First-principles data

Calculations on Cr4CoNiB4 (Pmmm) (under biaxial strain of +2% in the (100) plane) with r2SCAN yield a maximum distance from Co to its first-shell neighbors of 1.998 angstrom and a strain component in the direction normal to (100) of -1.739 %. Calculations on CsCl-type ScAs (Pm-3m) with PBEsol yield a cell volume per atom of 18.7 Å^3/atom. In experiments on ScAs (Fm-3m), the volume is 20.39 Å³/atom (diffraction). With r2SCAN, we obtain for Sc3N (R-3c) (under biaxial strain of -1.5% in the (10-10) plane) a cell volume per atom of 17.9 Å^3/atom. With r2SCAN+SOC, we obtain for Cs2MgBr2Cl2 (I4/mmm) a cell volume per atom of 33.7 Å^3/atom. With r2SCAN, we obtain for Al2STe2 (Imm2) a ΔH_f of -0.76 eV per atom. With HSE06, we obtain for Sr2FeO4 (I4/mmm) (spins 90° spiral) a largest on-site spin moment of 3.571 μB. In experiments on Sr2FeO4 (I4/mmm), the ordered moment is 2.65 μB (for Fe, 1.8 K, neutron powder diffraction). With rSCAN, we obtain for Li2MoF6 (P312) (under biaxial strain of -0.5% in the (0001) plane) a net magnetization of 0.22 Bohr magnetons per atom. Calculations on Pd7Cu (Fm-3m) with r2SCAN yield a K_0 of 182 GPa. Calculations on YbCd2P2 (P-3m1) with r2SCAN yield a frequency of the lowest Γ-point optical mode (negative values denote imaginary frequencies) of 80.13 cm^-1. Calculations on CaTiSiGeO7 (P1) (at the lattice parameters of CaZrSiGeO7) with r2SCAN yield a calculated energy band gap of 3.13 eV. Calculations on SnPbGe2 (Pmc21) with PBEsol yield a ΔH_f of 0.17 eV per atom. Calculations on Mg3LuTi2N3O3 (C2/m) with r2SCAN yield a mean bond length between the Ti site and its 6 nearest neighbours of 2.148 angstrom. With AM05, we obtain for Ni2PtAl5 (Imm2) (remark: doubtful: it includes the strain energy of another functional's geometry) a ΔH_f of -0.50 eV per atom. Calculations on CsZnInCl6 (P312) with DD-r2SCANH yield a calculated energy band gap of 7.12 eV. With MS-PBEl, we obtain for TaMo7 (P4/mmm) (uniaxial strain ε = -2.4% along [110]) (remark: doubtful) a DOS within ~0.2 eV of E_F of 0.476 states/eV per atom. Calculations on Zn2Pb2SnSe5 (I4/mmm) (at 4 GPa) with PET-OMAD-S (machine-learned potential) yield a cell volume per atom of 22.5 Å^3/atom. With HSE06, we obtain for Li3AgI4 (Amm2) a calculated lowest direct band-gap energy E_dir of 3.957 eV and a directionally averaged hole effective mass (harmonic mean) of 0.823 m0. With PBEsol, we obtain for Ti2PdCuGa4 (Amm2) a cell volume per atom of 15.0 Å^3/atom. Calculations on In6AlAs5Sb2 (R3m) with r2SCAN yield a density of 5.358 g/cm3, a mean NN distance of 2.649 angstrom, a length of lattice vector a of 4.365 angstrom, a c of 75.17 angstrom and a mean bond length between the As site and its 4 nearest neighbours of 2.650 angstrom. With HSE06, we obtain for LaGd5IrSe2 (Amm2) (remark: doubtful: it includes the strain energy of another functional's geometry) a ΔH_f of -0.93 eV per atom. Calculations on post-perovskite Fe2O3 (Cmcm) (under biaxial strain of -1.2% in the (010) plane) with PET-OMat-S (machine-learned potential) yield a ΔE vs. the undeformed cell of 3.139 meV atom⁻¹ and an average in-plane stress (tensile positive) of -4.360 GPa. With r2SCAN, we obtain for zircon-type LuCrO4 ((001)-layered antiferromagnetic order) a net magnetization of 0.00 Bohr magnetons per atom. With HSEsol, we obtain for Lu2AlNbO7 (Cm) a calculated energy band gap of 5.69 eV. Calculations on CdHg3Zn3Te7 (R3m) (under biaxial strain of +2.4% in the (0001) plane) with r2SCAN yield a length of lattice vector a of 4.610 angstrom, a c of 76.37 angstrom, a density of 6.392 g/cm3, a mean NN distance of 2.743 angstrom, a min. Cd–1NN distance of 2.827 angstrom and a maximum distance from Cd to its first-shell neighbors of 2.833 angstrom. With r2SCAN+rVV10, we obtain for SiSb2Te4 (R-3m) (R-3m configuration, 40% heteroatomic pairs) a length of lattice vector a of 4.225 angstrom, a c of 41.29 angstrom, a density of 6.103 g/cm3 and a mean NN distance of 2.959 angstrom. With DD-RSH-CAM, we obtain for RbTaP2O8 (C2/m) (uniaxial strain ε = +1% along [001]) a calculated lowest direct band-gap energy E_dir of 7.425 eV. Calculations on CeGd2In3 (P4/mmm) with HISS yield a calculated energy band gap of 0.00 eV. Calculations on Mg2Sc2Co (I4/mmm) with LDA yield a net magnetization of 0.08 Bohr magnetons per atom. Calculations on Ag7Cu (P4/mmm) (under biaxial strain of -2% in the (110) plane) with r2SCAN yield a cell volume per atom of 16.3 Å^3/atom. Calculations on BaCoSeSO8 (Cm) (magnetic configuration: parallel) with r2SCAN yield a largest on-site spin moment of 2.702 μB. With r2SCAN+rVV10, we obtain for Al4N2PSb (Cm) a cell volume per atom of 16.3 Å^3/atom. With HSE06, we obtain for Rh6PdCu (C2/m) a cell volume per atom of 13.5 Å^3/atom.